First-principles data

[HSE06 hybrid DFT] BeMn16Ca7As16 (space group Pm): calculated energy gap = 0.94 eV
[HSE06 hybrid DFT] TiPtS4 (space group P-3m1): calculated energy gap = 0.82 eV
[G0W0 with spin-orbit coupling] α-NbBiO4: calculated energy gap = 4.32 eV; vs lab value: optical gap = 3.08 eV (at an unstated temperature, by diffuse reflectance, on a polycrystal)
[r2SCAN meta-GGA] Sr6O5S (space group C2/m): calculated energy gap = 3.46 eV